Calculated properties

[HISS] IrPd3Ni4Si8 in Cm, neutral H interstitial, 32-atom cell: electronic DOS in a window of about ±0.4 eV centered on the Fermi energy = 0.204 states/eV per atom
[r²SCAN+rVV10] CaNi2RuO6 (calcium nickel ruthenium oxide) in R3: electronic DOS in a window of about ±0.4 eV centered on the Fermi energy = 0.258 states/eV per atom, spin polarization near the Fermi level = 56.38 %, maximum site-projected spin moment = 1.681 Bohr magnetons
[GGA-PBEsol] intermetallic TaCo4Al3 in I4/mmm, zinc incorporated on the aluminum sublattice (site 2 of 2), 1-in-12 replacement: electronic DOS in a window of about ±0.4 eV centered on the Fermi energy = 0.523 states/eV per atom, maximum site-projected spin moment = 0.586 Bohr magnetons
[LDA] Pt2Ge in I4/mmm: electronic DOS in a window of about ±0.4 eV centered on the Fermi energy = 0.286 states/eV per atom
[LDA] intermetallic FeCo2Ga in Fm-3m: electronic DOS in a window of about ±0.4 eV centered on the Fermi energy = 0.711 states/eV per atom, spin polarization near the Fermi level = -34.51 %, maximum site-projected spin moment = 2.665 Bohr magnetons
[r²SCAN] SiBi3O7 in C2221: electronic DOS in a window of about ±0.4 eV centered on the Fermi energy = 0.270 states/eV per atom
[r²SCAN+SOC] L12 Pt3Ag in Pm-3m, tantalum incorporated on the platinum sublattice, 1-in-24 replacement: electronic DOS in a window of about ±0.4 eV centered on the Fermi energy = 0.744 states/eV per atom
[HSE03] Pt2S2SeTe in P2/m: electronic DOS in a window of about ±0.4 eV centered on the Fermi energy = 0.118 states/eV per atom
[vdW-DF3-opt2] Ga4N2PAs in Pm, zinc incorporated on the gallium sublattice (site 1 of 4), 1-in-16 replacement: electronic DOS in a window of about ±0.4 eV centered on the Fermi energy = 0.127 states/eV per atom
[r²SCAN] VRh2Ga in P4/mmm, Ru substituting for Rh, 1 in 16 (remark: doubtful: the cells may differ in a second way, such as a distortion that only some of them made, so their differences needn't come from the stated change): electronic DOS in a window of about ±0.4 eV centered on the Fermi energy = 0.622 states/eV per atom
[optPBE-vdW] intermetallic V2RhPt in Cmmm, neutral vanadium-on-platinum antisite, 32-atom supercell: electronic DOS in a window of about ±0.4 eV centered on the Fermi energy = 1.027 states/eV per atom
[GGA-PBEsol] intermetallic RuCo2NiAl4 in P4/mmm, neutral ruthenium vacancy, 32-atom supercell: electronic DOS in a window of about ±0.4 eV centered on the Fermi energy = 0.533 states/eV per atom
[r²SCAN] intermetallic Pd5Ni2 in I4/mmm, lithium incorporated on the nickel sublattice, 1-in-10 replacement: electronic DOS in a window of about ±0.4 eV centered on the Fermi energy = 1.192 states/eV per atom, spin polarization near the Fermi level = -42.59 %, net spin magnetization integrated over the cell = 14.84 Bohr magnetons, maximum site-projected spin moment = 0.874 Bohr magnetons
[MS1] intermetallic Y2RuFe3 in P63/mmc: electronic DOS in a window of about ±0.4 eV centered on the Fermi energy = 0.863 states/eV per atom, spin polarization near the Fermi level = -19.17 %, maximum site-projected spin moment = 2.202 Bohr magnetons
[GGA-PBEsol] intermetallic Mn3Fe3Ga2 in Pmmm: electronic DOS in a window of about ±0.4 eV centered on the Fermi energy = 0.896 states/eV per atom, spin polarization near the Fermi level = 13.82 %, maximum site-projected spin moment = 2.017 Bohr magnetons
[HSE12s] Ti2Sn3SSe9 in P1, phosphorus incorporated on the selenium sublattice (site 6 of 9), 1-in-18 replacement: electronic DOS in a window of about ±0.4 eV centered on the Fermi energy = 0.288 states/eV per atom
[r²SCAN] Rh3Si (rhodium silicide) in I4/mcm, aluminum incorporated on the silicon sublattice, 1-in-8 replacement: electronic DOS in a window of about ±0.4 eV centered on the Fermi energy = 0.825 states/eV per atom
[r²SCAN] Ta2HfVC3 (tantalum hafnium vanadium carbide) in P1: electronic DOS in a window of about ±0.4 eV centered on the Fermi energy = 0.394 states/eV per atom, ΔH_mix relative to Ta2V2C3 (C2/m) and Ta2Hf2C3 (C2/m) = 46.08 meV/atom
[HSE] Ti2PdSi2 (titanium palladium silicide) in C2/m, tin incorporated on the silicon sublattice (next to 3 Pd, 1 Si and 5 Ti), 1-in-12 replacement: electronic DOS in a window of about ±0.4 eV centered on the Fermi energy = 0.404 states/eV per atom
[HSE] intermetallic BaLaAu2Zn2 in P-3m1, indium incorporated on the zinc sublattice, 1-in-8 replacement: electronic DOS in a window of about ±0.4 eV centered on the Fermi energy = 0.623 states/eV per atom
[r²SCAN] Ir3Ni5Si8 in Cm, neutral Ni vacancy (next to 2 Ir, 2 Ni and 6 Si), 32-atom cell: electronic DOS in a window of about ±0.4 eV centered on the Fermi energy = 0.237 states/eV per atom
[LDA] Ag4Al5 in P-1, Pd substituting for Ag (site 1 of 2), 1 in 16: electronic DOS in a window of about ±0.4 eV centered on the Fermi energy = 0.321 states/eV per atom
[r²SCAN] ZnCuCr4Se8 (zinc copper chromium selenide) in F-43m: electronic DOS in a window of about ±0.4 eV centered on the Fermi energy = 0.267 states/eV per atom, spin polarization near the Fermi level = 60.53 %, maximum site-projected spin moment = 3.068 Bohr magnetons [observed: Cu0.5Zn0.5Cr2Se4 (alloy, Fd-3m): ordered moment = 2.49 μB (for Cr, low-temperature neutron diffraction)]
[rev-vdW-DF2] RuIrCu2Al8 in C222, neutral Cu vacancy (next to 8 Al and 2 Ru), 36-atom cell: electronic DOS in a window of about ±0.4 eV centered on the Fermi energy = 0.382 states/eV per atom
[OFR2] LaMn7O12 (lanthanum manganese oxide) in Im-3, tin incorporated on the manganese sublattice (4-fold site), 1-in-14 replacement: electronic DOS in a window of about ±0.4 eV centered on the Fermi energy = 0.223 states/eV per atom, spin polarization near the Fermi level = 51.48 %, net spin magnetization integrated over the cell = 53 Bohr magnetons, maximum site-projected spin moment = 3.927 Bohr magnetons
[HSE] intermetallic Mo4Pt3Ag in Cmm2: electronic DOS in a window of about ±0.4 eV centered on the Fermi energy = 0.496 states/eV per atom
[HSE] 1T-TaS2 in P-3m1, Ru substituting for Ta, 25% Ru: electronic DOS in a window of about ±0.4 eV centered on the Fermi energy = 0.263 states/eV per atom
[r²SCAN] ZrTiSe4 in P2/m, W substituting for Zr, 1 in 4: electronic DOS in a window of about ±0.4 eV centered on the Fermi energy = 0.393 states/eV per atom
[r²SCAN+SOC] Ca3InNSb2 in Immm, Te substituting for Sb, 1 in 10: electronic DOS in a window of about ±0.4 eV centered on the Fermi energy = 0.109 states/eV per atom
[GGA-PBEsol] ScPd9Ag2 in P4/mmm: electronic DOS in a window of about ±0.4 eV centered on the Fermi energy = 0.861 states/eV per atom
[r²SCAN] Yb2InGe2 (ytterbium indium germanide) in P4/mbm, aluminum incorporated on the indium sublattice, 1-in-6 replacement (remark: doubtful: two programs disagree under PBEsol): electronic DOS in a window of about ±0.4 eV centered on the Fermi energy = 4.655 states/eV per atom
[r²SCAN+SOC] body-centered cubic molybdenum, silicon at a substitutional site, 1-in-32 replacement: electronic DOS in a window of about ±0.4 eV centered on the Fermi energy = 0.572 states/eV per atom